| Compound | Space group | System | Theory | Formation energy from the elements [eV atom⁻¹] | observed |
|---|---|---|---|---|---|
| Sm₁₆RuZn₇Sb₃₂ | I4̄2m | - | r²SCAN+rVV10 | -0.84 | - |
| YAg₄Ga₃(SO₄)₈ | C2/m | - | r²SCANh | -1.57 | - |
| InTa3O9 | P21/m | - | r2SCAN | -2.82 | - |
| cobalt monophosphide (CoP) | Pnma | - | PBEsol | -0.72 | formation enthalpy -146 kJ/mol (298 K) |
| Mg4Cd12Te15Se | R3m | - | HSEsol | -0.67 | - |
| Co₁₅SiB₁₆ | Cm | - | r2SCAN | -0.21 | - |
| YGa | Cmcm | NSP calculation | r²SCAN+rVV10 | -0.77 | YGa (Cmcm): formation enthalpy -140 kJ/mol (powder, high-temperature direct synthesis calorimetry) |
| In2Si2O7 | C2/m | - | r2SCAN | -2.51 | - |
| Cs2HgTe | Fm-3m | - | r²SCAN+rVV10 | -0.94 | - |
| Mg3Ag4 | I4/mmm | - | r2SCAN | -0.18 | - |
| Y₂MgGa₂ | P4/mbm | - | r2SCAN | -0.64 | - |
| CaMg₂As₂ | P3̄m1 | - | HSE06+D3 | -1.11 | - |
| mercurous tungstate (Hg₂WO₄) | C2/c | - | r2SCAN | -1.50 | Hg2WO4 (phase not stated): formation enthalpy -958 kJ/mol, or -1.42 eV/atom (298 K) |
| TiTa₂O₆ | P1̄ | - | r2SCAN | -3.04 | - |
| Rh2UO6 | P42/mnm | - | HSE06 | -1.98 | - |
| PdIn₇As₈S₃₂ | C2 | - | r²SCAN+rVV10 | -0.26 | - |
| PrPt₂Zn₄ | P4₂/mnm | - | r2SCAN | -0.71 | - |
| Zr₅AgPb₃ | P6₃/mcm | - | r2SCAN | -0.34 | - |
| Rb₃Ca₂F₇ | I4/mmm | - | r2SCAN | -3.58 | - |
| ScSbS₃ | R3̄m | - | r²SCAN+rVV10 | -1.18 | - |
| DyCu₂Ge₂ | I4/mmm | - | r2SCAN | -0.56 | - |
| CaAl₂As₂ | R3̄m | - | r²SCANh | -0.85 | - |
| Ca₄ZnSe₅ | R3m | - | r²SCAN+rVV10 | -1.69 | - |
| Ag₄Zn₃ | I4/mmm | - | r²SCAN+rVV10 | -0.03 | - |
| Mn2Zn5 | C2/c | - | r2SCAN | -0.06 | - |
| Li₈YMg₄₈Sc₇O₆₄ | I4/mmm | - | r2SCAN | -3.03 | - |
| Li2Cd2O3 | R-3m | - | r2SCAN | -1.57 | - |
| NiRh₂ | Immm | - | r2SCAN | 0.04 | - |
| CaMgSi₂N₄ | I4̄ | - | r2SCAN | -1.33 | - |
| Na₆PdSn₂ | R3̄m | - | r2SCAN | -0.23 | - |
| TaMnB3 | Cmcm | - | r2SCAN | -0.63 | - |
| Fe₅Pt₄ | I4/mmm | - | r2SCAN | -0.25 | - |